Simulation summary

## B₄NP₂As [Pm, no. 6]
r²SCAN+rVV10 results
computed band-gap energy: 0.39 eV

## SnGeSi3 [R3m]
PET-MAD-S 1.6 (machine-learned potential) results
remark: without LO-TO splitting
highest Γ-point phonon frequency: 475 cm⁻¹

## Cl [R3̄m, no. 166]
r²SCAN+D3(BJ) results
atomic volume: 29.1 A^3/atom
experiment: Cl (Cmce): volume = 28.35 Å³/atom (100 K, diffraction)

## CoSiO₃ [Pmma, no. 51]
r²SCAN results
net magnetic moment μ: 0.60 μ_B/atom

## ordered Mg₀.₅Zn₀.₅S [R3m, no. 160], under biaxial strain of -4.5% in the (0001) plane
TM results
atomic volume: 19.7 A^3/atom

## SrCa3S4 [P4/mmm], +1.5% uniaxial strain along [110], other dimensions held
DD-r²SCANH results
computed band-gap energy: 4.22 eV

## CuSc₂Mg [P4/mmm, no. 123]
PBEsol results
C44: 53.40 GPa
intraband plasma frequency ωp (isotropic average): 3.632 eV
ħω_p,ab: 3.636 eV
ħω_p,c: 3.625 eV
(ρλ)_avg over directions: 14.51 10⁻¹⁶ Ω m²
(ρλ)_ab: 14.79 10⁻¹⁶ Ω m²

## sphalerite-type CdTe, applied [110]–[001] shear of +0.75%
bond-order (force field) results
E_strain: 0.118 meV/atom
shear component of the stress tensor: 0.148 GPa

## Ba2Ca2GaSn [P-1]
r²SCAN-L results
remark: doubtful: it includes the strain energy of another functional's geometry
formation energy: -0.40 eV atom⁻¹

## Al4AsTe3 [I4/mmm]
PBEsol results
C33: 114.0 GPa
C44: 23.92 GPa
Poisson's ratio νH in the Hill approximation: 0.292
longitudinal wave speed cL in a polycrystal: 4.583 km s⁻¹
transverse wave speed cT in a polycrystalline solid: 2.486 km s⁻¹
θD from elastic constants: 291.9 K

## NaPtPO4 [I4/mcm]
WC results
remark: doubtful
electron effective mass: 1.83 m₀

## Rh3Cu [P4/mmm]
r²SCAN results
crystallographic density Dx: 11.67 g/cm^3
average distance from each atom to its closest neighbor: 2.628 Å
a: 2.693 Å
lattice constant c: 7.303 Å
average nearest-neighbor distance at the 12-coordinate Rh site: 2.661 Å

## ordered In₀.₅Ga₀.₅SbSeTe₂ [Pm, no. 6]
MACE-MPA-0 (machine-learned potential) results
remark: doubtful: it includes the strain energy of another functional's geometry
formation energy: -0.25 eV atom⁻¹

## Ag₂PtNiO₄ [P2/m, no. 10], -3% [010] uniaxial strain
PBEsol results
E_strain: 7.380 meV/atom
uniaxial stress σ (positive in tension): -6.315 GPa

## MgRb₂CsI₅ [Immm, no. 71]
TASK results
remark: doubtful
hole effective mass (harmonic mean over directions): 1.613 m₀

## NiPt₂Cr [P4/mmm, no. 123]
HSE06 results
atomic volume: 14.0 A^3/atom